DFT results

C11b Cr2Al [I4/mmm], Si substituting for Al, 20% Si by PBEsol → lattice constant a 2.918 Å, lattice constant c 8.464 Å, mean distance from the doped site to its 14 nearest neighbours 2.677 Å, change in volume per atom -1.887 %
ordered W0.5Mo0.5S0.5Se1.5 [No. 156] by rVV10 → lattice constant a 3.318 Å, lattice constant c 12.97 Å
MgGeN2 [R-3m], Sb substituting for Mg, 1 in 7 by r2SCAN → lattice constant a 3.026 Å, lattice constant c 15.12 Å, mean distance from the doped site to its 6 nearest neighbours 2.294 Å, change in volume per atom 6.293 %
MoWO6 [P4mm], P substituting for O (next to 1 W), under +1.5% of biaxial strain in the (001) plane, 8.33% P by PBEsol → lattice constant a 5.384 Å, lattice constant c 4.342 Å, mean distance from the doped site to its nearest neighbour 2.372 Å, change in volume per atom 10.82 %
Fe3Ni2, film with its surfaces parallel to the (110) planes, about 8 Å thick ({321} on the underlying cubic axes) by PBEsol → lattice constant a 2.421 Å, lattice constant b 6.071 Å, mean distance to the nearest neighbour 2.333 Å, height between the outermost atoms 6.685 Å
TiO2 [Pnma], N substituting for O (2-fold site), 1 in 16 by PBEsol → lattice constant a 6.035 Å, lattice constant b 3.772 Å, lattice constant c 8.856 Å, mean distance from the doped site to its 2 nearest neighbours 1.880 Å, change in volume per atom 1.507 %
chromium tetraboride [No. 58] by r2SCAN → lattice constant a 4.711 Å, lattice constant b 5.452 Å, lattice constant c 2.848 Å, density 4.324 g/cm³, mean distance to the nearest neighbour 1.788 Å, shortest distance between two atoms 1.725 Å [measured: a = 4.747, b = 5.48, c = 2.868 Å (single crystal, single-crystal X-ray diffraction, on the paper's own axes), density = 4.25 g/cm³ (theoretical density)]
NbSi4Ti3 [No. 47], under -1.2% of biaxial strain in the (001) plane (on the ordered crystal's own axes) by PBEsol → lattice constant a 3.506 Å, lattice constant b 4.262 Å, lattice constant c 7.660 Å
CN2Ti3 [No. 164] by PBEsol → lattice constant a 2.995 Å, lattice constant c 7.339 Å, density 5.347 g/cm³, mean distance to the nearest neighbour 2.109 Å, shortest distance between two atoms 2.103 Å
Al4Sr [No. 139], Ge_Al (5-fold site), 5% Ge by PBEsol → lattice constant a 4.435 Å, lattice constant c 11.08 Å, mean distance from the doped site to its 5 nearest neighbours 2.633 Å, change in volume per atom -0.285 %
AlIn5N6 [No. 157] by PBE → lattice constant a 6.064 Å, lattice constant c 5.657 Å, density 6.314 g/cm³, mean distance to the nearest neighbour 2.063 Å, mean distance from In to its 4 nearest neighbours 2.184 Å
As5In6P [No. 156] by r2SCAN → lattice constant a 4.296 Å, lattice constant c 21.04 Å
GaAlBAs3 [C2221], Si substituting for B, 1 in 4 by PBE → lattice constant a 5.607 Å, lattice constant b 16.16 Å, lattice constant c 5.538 Å, mean distance from the doped site to its 4 nearest neighbours 2.388 Å, change in volume per atom 4.563 %
face-centered cubic magnesium by r2SCAN → lattice constant a 4.488 Å, density 1.786 g/cm³, mean distance to the nearest neighbour 3.173 Å, shortest distance between two atoms 3.173 Å [measured: Mg (P63/mmc): density = 1.741 g/cm³ (printed as specific gravity)]
CHfNZr [No. 156] by PBEsol → lattice constant a 3.187 Å, lattice constant c 5.483 Å
berndtite (tin disulfide) [No. 164] by PBE+D3(BJ) → lattice constant a 3.667 Å, lattice constant c 5.799 Å, density 4.495 g/cm³, mean distance to the nearest neighbour 2.582 Å, mean spacing of the layers 5.799 Å [measured: a = 3.652, c = 5.902 Å (hexagonal, single crystal, halogen-free vapor transport, 5% excess sulfur, X-ray diffraction), density = 4.5 g/cm³ (berndtite, synthetic)]
Mn2FeCo [P4mm], Ni substituting for Co, 12.5% Ni by PBE → lattice constant a 2.812 Å, lattice constant c 5.793 Å, mean distance from the doped site to its 8 nearest neighbours 2.479 Å, change in volume per atom 0.115 %
ordered Sn0.375Si0.125Ge0.5 [No. 156], Sb_Ge (site 4 of 4), 25% Sb by PBE → lattice constant a 4.444 Å, lattice constant c 14.11 Å, mean distance from the doped site to its 4 nearest neighbours 2.759 Å, change in volume per atom 7.986 %
ZnSnSb2 [I-42d], Ag substituting for Zn, 25% Ag by r2SCAN → lattice constant a 6.303 Å, lattice constant c 12.83 Å, mean distance from the doped site to its 4 nearest neighbours 2.691 Å, change in volume per atom 0.891 %
Ag2AsKO4 [No. 121] by r2SCAN → lattice constant a 5.936 Å, lattice constant c 6.943 Å, density 5.346 g/cm³, mean distance to the nearest neighbour 2.008 Å, shortest distance between two atoms 1.702 Å [measured: a = 5.903, c = 7.082 Å (293 K, diffraction)]
Ga8Se5S3 [P3m1] by r2SCAN+D3(BJ) → lattice constant a 3.689 Å, lattice constant c 31.80 Å
ordered Sn0.2Ge0.8Se0.2Te0.8 [No. 8], Sb_Te (site 1 of 4), 1 in 12 by PBEsol → lattice constant a 7.125 Å, lattice constant b 4.165 Å, lattice constant c 17.48 Å, mean distance from the doped site to its 6 nearest neighbours 2.865 Å, change in volume per atom -1.465 %
AlCuNi2 [No. 25] by PBEsol → lattice constant a 2.608 Å, lattice constant b 3.463 Å, lattice constant c 5.034 Å, density 7.593 g/cm³, mean distance to the nearest neighbour 2.474 Å, shortest distance between two atoms 2.472 Å
Pb3SSeTe [No. 156] by LDA → lattice constant a 4.297 Å, lattice constant c 10.52 Å